First-principles data

crystal & symmetry & theory & remark & result & experimental value \\
\hline
orthorhombic Cr2 Mo1 Si6 & C222, no. 21 & r²SCAN & - & highest phonon frequency 498 cm-1; highest longitudinal phonon frequency at gamma 498 cm-1; mean phonon frequency 316 cm-1; Debye temperature of the mean phonon frequency 606 K; widest phonon gap 0 cm-1; zero point energy 58.7 meV/atom & - \\
monoclinic Ag1 As2 O6 & C2/m, no. 12 & r²SCAN & has imaginary modes; may be too low, without LO-TO splitting & highest phonon frequency 761 cm-1 & - \\
cubic B6 Fe21 Mn2 & Fm$\bar{3}$m, no. 225 & r²SCAN & - & highest phonon frequency 607 cm-1; mean phonon frequency 281 cm-1; Debye temperature of the mean phonon frequency 538 K; widest phonon gap 162 cm-1; zero point energy 52.2 meV/atom; isochoric specific heat at 298 K 0.452 J/(g K) & - \\
monoclinic Ca2 Mg1 O6 Rh1 & C2/m, no. 12 & r²SCAN & has imaginary modes; may be too low, without LO-TO splitting & highest phonon frequency 752 cm-1 & - \\
orthorhombic O7 S1 Te2 & Pmn2$_{1}$, no. 31 & r²SCAN+rVV10 & - & highest phonon frequency 1208 cm-1; mean phonon frequency 425 cm-1; Debye temperature of the mean phonon frequency 815 K; widest phonon gap 141 cm-1; zero point energy 79.0 meV/atom; isochoric specific heat at 298 K 0.439 J/(g K) & - \\
tetragonal Bi1 Sr2 & I4/mmm, no. 139 & r²SCAN+rVV10 & may be too low, without LO-TO splitting & highest phonon frequency 151 cm-1 & - \\
monoclinic S4 Sn3 & C2/m, no. 12 & r²SCAN+rVV10 & - & highest phonon frequency 330 cm-1; highest longitudinal phonon frequency at gamma 330 cm-1; mean phonon frequency 163 cm-1; Debye temperature of the mean phonon frequency 313 K; widest phonon gap 0 cm-1; zero point energy 30.4 meV/atom & - \\
orthorhombic Se2 Th1 & Pnma, no. 62 & r²SCAN+rVV10 & - & highest phonon frequency 231 cm-1; highest longitudinal phonon frequency at gamma 231 cm-1; mean phonon frequency 125 cm-1; Debye temperature of the mean phonon frequency 240 K; widest phonon gap 0 cm-1; zero point energy 23.3 meV/atom & - \\
rhombohedral Cu1 Ir1 Ni2 O6 & R3, no. 146 & r²SCAN+U & may be too low, without LO-TO splitting & highest phonon frequency 637 cm-1 & - \\
YBi(PO4)2 & I-4m2 & r²SCAN & - & highest phonon frequency 1167 cm-1; highest longitudinal phonon frequency at gamma 1167 cm-1; mean phonon frequency 460 cm-1; Debye temperature of the mean phonon frequency 882 K; widest phonon gap 298 cm-1; zero point energy 85.5 meV/atom & - \\
Li2SrSiO4 & P3121 & r²SCAN & - & highest phonon frequency 977 cm-1; highest longitudinal phonon frequency at gamma 977 cm-1; mean phonon frequency 433 cm-1; Debye temperature of the mean phonon frequency 831 K; widest phonon gap 211 cm-1; zero point energy 80.5 meV/atom & - \\
tetragonal Cr1 O6 Pt1 Sn1 & P4$_{2}$nm, no. 102 & r²SCAN & may be too low, without LO-TO splitting & highest phonon frequency 768 cm-1 & - \\
orthorhombic Mo1 O4 Sr2 & Pbca, no. 61 & r²SCAN+U & has imaginary modes & highest phonon frequency 811 cm-1 & - \\
orthorhombic Pt1 S1 Sn1 & Pca2$_{1}$, no. 29 & r²SCAN & - & highest phonon frequency 332 cm-1; mean phonon frequency 188 cm-1; Debye temperature of the mean phonon frequency 361 K; widest phonon gap 20 cm-1; zero point energy 35.0 meV/atom; isochoric specific heat at 298 K 0.200 J/(g K) & - \\
monoclinic O5 Se2 & P2$_{1}$/c, no. 14 & r²SCAN+rVV10 & - & highest phonon frequency 1030 cm-1; highest longitudinal phonon frequency at gamma 1030 cm-1; mean phonon frequency 379 cm-1; Debye temperature of the mean phonon frequency 727 K; widest phonon gap 137 cm-1; zero point energy 70.4 meV/atom & - \\
orthorhombic Al2 Fe1 & Fddd, no. 70 & r²SCAN & may be too low, without LO-TO splitting & highest phonon frequency 494 cm-1 & - \\
perovskite BiRhO$_{3}$ & - & r²SCAN & - & highest phonon frequency 583 cm-1; mean phonon frequency 301 cm-1; Debye temperature of the mean phonon frequency 578 K; widest phonon gap 0 cm-1; zero point energy 56.0 meV/atom; isochoric specific heat at 298 K 0.282 J/(g K) & - \\
monoclinic Br6 Co1 Zr1 & C2/c, no. 15 & r²SCAN+U+rVV10 & - & highest phonon frequency 271 cm-1; mean phonon frequency 122 cm-1; Debye temperature of the mean phonon frequency 234 K; widest phonon gap 24 cm-1; zero point energy 22.7 meV/atom; isochoric specific heat at 298 K 0.306 J/(g K) & - \\
orthorhombic GdCrO$_{3}$ & - & r²SCAN+U & - & highest phonon frequency 707 cm-1; mean phonon frequency 355 cm-1; Debye temperature of the mean phonon frequency 681 K; widest phonon gap 92 cm-1; zero point energy 66.1 meV/atom; isochoric specific heat at 298 K 0.372 J/(g K) & - \\
tetragonal Ca1 Cu4 P2 & P4$_{2}$/mnm, no. 136 & r²SCAN & - & highest phonon frequency 347 cm-1; mean phonon frequency 187 cm-1; Debye temperature of the mean phonon frequency 359 K; widest phonon gap 28 cm-1; zero point energy 34.8 meV/atom; isochoric specific heat at 298 K 0.454 J/(g K) & - \\
orthorhombic C$_{2}$H$_{6}$AlBr$_{3}$Te & Pbcm, no. 57 & r²SCAN+rVV10 & - & highest phonon frequency 3180 cm-1; mean phonon frequency 889 cm-1; Debye temperature of the mean phonon frequency 1705 K; widest phonon gap 1584 cm-1; zero point energy 165.3 meV/atom; isochoric specific heat at 298 K 0.438 J/(g K) & - \\
alpha-Mg$_{2}$V$_{2}$O$_{7}$ & - & r²SCAN & - & highest phonon frequency 1025 cm-1; highest longitudinal phonon frequency at gamma 1025 cm-1; mean phonon frequency 423 cm-1; Debye temperature of the mean phonon frequency 811 K; widest phonon gap 96 cm-1; zero point energy 78.6 meV/atom & - \\
FePO4·H2O & C2/c & r²SCAN+U & - & highest phonon frequency 2978 cm-1; highest longitudinal phonon frequency at gamma 2974 cm-1; mean phonon frequency 741 cm-1; Debye temperature of the mean phonon frequency 1421 K; widest phonon gap 1256 cm-1; zero point energy 137.8 meV/atom & - \\
tetragonal Eu1 Fe2 P2 & I4/mmm, no. 139 & r²SCAN & may be too low, without LO-TO splitting & highest phonon frequency 374 cm-1 & - \\
B33 TiNi & Cmcm, no. 63 & r²SCAN & - & highest phonon frequency 326 cm-1; mean phonon frequency 195 cm-1; Debye temperature of the mean phonon frequency 375 K; widest phonon gap 0 cm-1; zero point energy 36.3 meV/atom; isochoric specific heat at 298 K 0.432 J/(g K) & TiNi (P21/m): Debye temperature = 356.5 K (polycrystal, calorimetric, relaxation calorimetry) \\
monoclinic Mg1 Te2 Zn1 & Cm, no. 8 & r²SCAN+rVV10 & - & highest phonon frequency 301 cm-1; highest longitudinal phonon frequency at gamma 301 cm-1; mean phonon frequency 144 cm-1; Debye temperature of the mean phonon frequency 276 K; widest phonon gap 55 cm-1; zero point energy 26.7 meV/atom & - \\
Ba3AgPdO6 & R-3c & r²SCAN & has imaginary modes; may be too low, without LO-TO splitting & highest phonon frequency 545 cm-1 & - \\
rhombohedral Ba3 Er4 O9 & R32, no. 155 & r²SCAN & - & highest phonon frequency 687 cm-1; highest longitudinal phonon frequency at gamma 687 cm-1; mean phonon frequency 253 cm-1; Debye temperature of the mean phonon frequency 485 K; widest phonon gap 0 cm-1; zero point energy 47.0 meV/atom & - \\
CsH3P2O6 & P-1 & r²SCAN & - & highest phonon frequency 2920 cm-1; highest longitudinal phonon frequency at gamma 2918 cm-1; mean phonon frequency 705 cm-1; Debye temperature of the mean phonon frequency 1353 K; widest phonon gap 525 cm-1; zero point energy 131.2 meV/atom & - \\
hexagonal H3 N1 O6 Sr2 & P$\bar{6}$2m, no. 189 & r²SCAN & - & highest phonon frequency 3802 cm-1; mean phonon frequency 701 cm-1; Debye temperature of the mean phonon frequency 1345 K; widest phonon gap 2332 cm-1; zero point energy 130.4 meV/atom; isochoric specific heat at 298 K 0.684 J/(g K) & - \\
monoclinic Ca2 K3 O6 U1 & C2/m, no. 12 & r²SCAN+U & - & highest phonon frequency 622 cm-1; mean phonon frequency 262 cm-1; Debye temperature of the mean phonon frequency 503 K; widest phonon gap 46 cm-1; zero point energy 48.8 meV/atom; isochoric specific heat at 298 K 0.484 J/(g K) & - \\
AgAl3As2Te2 & P-4m2 & r²SCAN+rVV10 & - & highest phonon frequency 381 cm-1; mean phonon frequency 190 cm-1; Debye temperature of the mean phonon frequency 365 K; widest phonon gap 93 cm-1; zero point energy 35.4 meV/atom; isochoric specific heat at 298 K 0.307 J/(g K) & - \\